Simulation summary

hexagonal La2O3 (P-3m1), +2% biaxial strain in the (11-20) plane / PET-OMat-S (machine-learned potential) / atomic volume: 16.9 Å³/atom; vs measured: unstrained La2O3 (Ia-3): volume = 18.62 Å³/atom (diffraction)
GeSi5C6 (P-4m2) / GFN1-xTB (tight binding) / elastic tensor component C33: 321.0 GPa / elastic tensor component C44: 169.0 GPa / νH: 0.227 / Vickers hardness predicted by an empirical model: 20.01 GPa / polycrystalline longitudinal elastic wave velocity vl: 10.42 km s⁻¹ / transverse acoustic velocity vT in polycrystalline form: 6.195 km s⁻¹
intermetallic CoPd5 (Amm2) / PET-OMat-S (machine-learned potential) / atomic volume: 14.8 Å³/atom
LiBa4TaNb2O12 (I4/mmm) / r²SCAN / ΔEf: -3.19 eV/atom
niobium fluoride (NbF5) (P4/n) / HSE06+D3 / CBM effective mass: 3.33 mₑ
cadmium mercury zinc selenide (CdHgZn3Se5) (Imm2), +3% biaxial strain in the (001) plane / MACE-MPA-0+D3(BJ) (machine-learned potential) / ΔE vs. the undeformed cell: 6.237 meV atom⁻¹ / half-trace of the in-plane stress tensor (compression negative): 1.274 GPa
chalcopyrite CuBSe2 / AM05 / reciprocal of the direction-averaged inverse hole effective mass: 0.366 mₑ
intermetallic YPd2Sn2 (P4/nmm) / AM05 / calculated energy band gap: 0.00 eV
magnesium palladium phosphide (Mg2Pd5P2) (P4/mmm) / PBEsol / B0: 147 GPa
GeH3Cl (Cmc21), at 4 GPa / HSE06+D3 / calculated lowest direct bandgap: 6.045 eV
CdZn7S5Se3 (P3m1) / SevenNet-0 (machine-learned potential) / ΔEf: -0.74 eV/atom
Pb2Cd3SeTe4 (I4mm) / MACE-MPA-0 (machine-learned potential) / atomic volume: 31.0 Å³/atom
Y2CoCrO6 (R-3) / HSE06 (remark: doubtful: it includes the strain energy of another functional's geometry) / ΔEf: -2.77 eV/atom
barium calcium bismuth bromide (BaCaBiBr) (R-3m) / r²SCAN (remark: doubtful) / reciprocal of the direction-averaged inverse hole effective mass: 1.524 mₑ
RbBrF2 (R-3m) / SevenNet-l3i5 (machine-learned potential) (remark: doubtful: it relaxed to a cell whose proportions differ from the given one's by over 8%) / atomic volume: 27.4 Å³/atom
C3NH5Br, 2D slab / PBEsol / wavenumber of the lowest-lying optical phonon at the Brillouin zone centre (negative if imaginary): 19.15 cm⁻¹
iridium silicide (Ir3Si2) (P-3m1), +2% biaxial strain in the (0001) plane, other dimensions held / r2SCAN+rVV10 / electronic density of states near the Fermi level (within about 0.2 eV): 0.204 states/eV per atom
tantalum carbide (TaC2) (P6/mmm), on the lattice of TaB2 / HSE06 / electronic density of states near the Fermi level (within about 0.2 eV): 0.388 states/eV per atom / average electron speed at the Fermi level: 9.508 10⁵ m/s
lanthanum lead iodide (La2PbI2) (R-3m), +0.5% biaxial strain in the (001) plane / HSE06+D3 / calculated lowest direct bandgap: 0.896 eV / median energy of optical excitations: 2.899 eV / ΔE vs. the undeformed cell: 0.373 meV atom⁻¹ / half-trace of the in-plane stress tensor (compression negative): 0.284 GPa
TaSi3C4 (Amm2), at 6 GPa / GFN1-xTB (tight binding) / atomic volume: 11.6 Å³/atom
C18H14N2S4 (P21/c), +1% biaxial strain in the (100) plane, other dimensions held / r2SCAN+D4 (remark: doubtful) / reciprocal of the direction-averaged inverse hole effective mass: 5.444 mₑ
Na2BiSbO4 (C2) / MACE-MPA-0+D3(BJ) (machine-learned potential) / wavenumber of the lowest-lying optical phonon at the Brillouin zone centre (negative if imaginary): 89.95 cm⁻¹
AgGaSe2O8 (C2/m) / MACE-MPA-0 (machine-learned potential) / wavenumber of the lowest-lying optical phonon at the Brillouin zone centre (negative if imaginary): 29.44 cm⁻¹
indium scandium gallium nitride (In2Sc3Ga2N7) (I4mm) / MACE-MPA-0 (machine-learned potential) / atomic volume: 11.6 Å³/atom
ScHSSe (Cmc21), +2% biaxial strain in the (010) plane / HSE06+D3(BJ) / calculated energy band gap: 2.06 eV
C10H14FeN4O12 (P-1), at 4 GPa / r2SCAN+rVV10 / calculated energy band gap: 0.28 eV
lanthanum boride (LaB6) (P4/mmm), on the lattice of PuB6 / PBEsol / calculated energy band gap: 0.00 eV
urea phase IV (CH4N2O), at 2 GPa / HSE06+D3(BJ) / wavenumber of the lowest-lying optical phonon at the Brillouin zone centre (negative if imaginary): 95.31 cm⁻¹
Cd3MgZn2Se5Te (Cm), +2.25% shear strain between [100] and [010] / PBEsol / CBM effective mass: 0.08 mₑ
Sr2ScAgO6 (Fm-3m) / r²SCAN (remark: doubtful) / reciprocal of the direction-averaged inverse hole effective mass: 1.270 mₑ
Cd2SeTe (Pmmn) / SevenNet-l3i5 (machine-learned potential) / ΔEf: -0.38 eV/atom
intermetallic RuPtCuAl3 (Pmm2) / PBEsol+DMFT / maximum dynamically screened moment of a d shell in the paramagnetic state: 0.632 μ_B / maximum instantaneous local moment of a d shell: 1.616 μ_B / QP mass enhancement: 1.456